Computed values

With optB86b-vdW, we obtain for portlandite Ca(OH)2 (remark: without LO-TO splitting) a top optical phonon of 3630 cm-1. As measured, Ca(OH)2 (P-3m1) has a highest zone-centre phonon of 3620 cm⁻¹ (Raman spectroscopy).
With vdW-DF-cx, we obtain for marcasite-type OsSb2 a lattice constant a of 5.968 Å, a lattice constant b of 6.706 Å and a lattice constant c of 3.213 Å. In experiments on it, a = 5.941, b = 6.687, c = 3.211 Å (diffraction, on the paper's own axes).
With r2SCAN+rVV10, we obtain for vulcanite CuTe a volume of 22.7 Å³/atom. When CuTe (Pmmn) is measured, the volume is 22.45 Å³/atom (diffraction).
Calculations on rock salt PbTe in Fm-3m with GGA-PBE yield an elastic constant C33 of 104 GPa, an elastic constant C44 of 14.2 GPa and an elastic constant C66 of 14.2 GPa. In experiments on it, the C44 is 13.44 GPa (303.2 K, measured by Houston et al.).
With SCAN, we obtain for CaMgSi in Pnma an energy of formation of -0.49 eV/atom.
Calculations on c-BP (geometry optimized with r2SCAN) with CAM-B3LYP yield a computed band gap of 4.90 eV. In experiments on it, the band gap is 1.97 eV (zinc blende, single crystal, 298 K, indirect, electroluminescence).
With r2SCAN+rVV10, we obtain for Laves phase CsBi2 a volume of 37.9 Å³/atom.
Calculations on Sr2(VO)3(SeO3)5 in Pnma with r2SCAN+rVV10 (remark: in its own antiferromagnetic order) yield a net moment of 0.00 μB/atom.
Calculations on InSb2Se4Br in C2/m with GGA-PBEsol yield a volume of 26.9 Å³/atom. Experimentally, it has a volume of 27.35 Å³/atom (293 K, diffraction).
With r2SCAN0, we obtain for triclinic CuWO4 in P-1 an energy of formation of -1.83 eV/atom. As measured, CuWO4 (P-1) has a formation enthalpy of -1105 kJ/mol (298 K).
With rVV10, we obtain for antifluorite Na2Se in Fm-3m an energy of formation of -1.11 eV/atom. As measured, Na2Se (Fm-3m) has a formation enthalpy of -343.2 kJ/mol.
With GGA-PBE, we obtain for brucite (Mg(OH)2) a static permittivity of 6.9. When it is measured, the static permittivity is 8.9 (brucite).
Calculations on cubic DyAs in Fm-3m with LAK yield a lattice constant a of 5.874 Å. In the lab, it shows a = 5.789 Å (NaCl structure).
Calculations on wolframite-type NiWO4 with BLYP yield a static permittivity of 20.7. In the lab, it shows a static permittivity of 17.4 (298 K, eps11, at 5-500 kHz).
With r2SCAN+D3, we obtain for 1T-ZrS2 in P-3m1 a lattice constant a of 3.671 Å and a lattice constant c of 5.844 Å. In experiments on ZrS2 (P-3m1), a = 3.662, c = 5.813 Å (octahedral coordination).
With SCAN, we obtain for monoclinic BiMnO3 in C2/c a lattice constant a of 9.544 Å, a lattice constant b of 5.591 Å, a lattice constant c of 9.845 Å and a cell angle β of 110.69 degrees. Measurements on BiMnO3 (C2/c) find a = 9.552, b = 5.627, c = 9.878 Å (single crystal, 300 K, single-crystal X-ray diffraction, on the paper's own axes).
Calculations on rock-salt NaCl in Fm-3m with r2SCANh yield a bulk modulus of 27 GPa. Experiment gives NaCl (Fm-3m) a bulk modulus of 24 GPa (300 K).
With G₀W₀@HSE06, we obtain for ilmenite NaBiO3 (geometry optimized with r2SCAN) a computed band gap of 3.49 eV. Experimentally, it has a band gap of 2.6 eV.
Calculations on cubic LaV2Al20 in Fd-3m with rev-vdW-DF2 yield a volume of 16.8 Å³/atom. In the lab, LaV2Al20 (Fd-3m) shows a volume of 16.99 Å³/atom (diffraction).
Calculations on Cu3PS4 in Pmn21 with r2SCANh yield a computed least direct gap of 2.27 eV.
With vdW-DF2, we obtain for rock salt LiI an elastic constant C33 of 28.0 GPa, an elastic constant C44 of 14.3 GPa and an elastic constant C66 of 14.3 GPa. Measurements on it find a C44 of 14.2 GPa (at room temperature).
With MS2, we obtain for orthorhombic GeS2 in Fdd2 (remark: it relaxed far from the starting structure) a volume of 28.3 Å³/atom. In experiments on it, the volume is 24.82 Å³/atom (diffraction).
Calculations on Cr2O3 in R-3c with BEEF-vdW yield a bulk modulus of 197 GPa. As measured, it has a bulk modulus of 231 GPa (eskolaite, isothermal, high-pressure XRD).
With HSE, we obtain for hexagonal Y5Sn3 in P63/mcm a volume of 28.5 Å³/atom. Experiment gives Y5Sn3 (P63/mcm) a volume of 28.03 Å³/atom (diffraction).
Calculations on marcasite FeTe2 with r²SCAN yield a cohesive energy of 3.13 eV per atom. Experiment gives it a cohesive energy of 3.02 eV per atom (atomization enthalpy at 298 K, from formation enthalpy).
With RPA, we obtain for Ni2P in P-62m (on the r2SCAN structure) a cohesive energy of 4.36 eV per atom.
With optB88-vdW, we obtain for chalcopyrite AgInTe2 an energy of formation of -0.23 eV/atom. Measurements on AgInTe2 (I-42d) find a formation enthalpy of -115 kJ/mol (at 298 K, by electromotive force measurements).
With SCAN, we obtain for thenardite-type Cd2SiO4 an elastic constant C33 of 295 GPa, an elastic constant C44 of 24.7 GPa and an elastic constant C66 of 42.9 GPa.
With vdW-DF-cx, we obtain for C15 ZrCr2 in Fd-3m a lattice constant a of 7.060 Å. As measured, it has a = 7.207 Å (C15 Cu2Mg type, high-temperature phase).
With B3LYP, we obtain for 8H hexagonal perovskite LiBa4Ta3O12 a computed band gap of 5.03 eV.
With BLYP, we obtain for zinc blende InP an elastic constant C33 of 76.0 GPa, an elastic constant C44 of 38.8 GPa and an elastic constant C66 of 38.8 GPa. Measurements on it find a C44 of 46 GPa (cubic ZnS structure).
With r2SCANh, we obtain for defect chalcopyrite HgGa2S4 in I-4 a volume of 22.8 Å³/atom. Measurements on HgGa2S4 (I-4) find a volume of 22.21 Å³/atom (diffraction).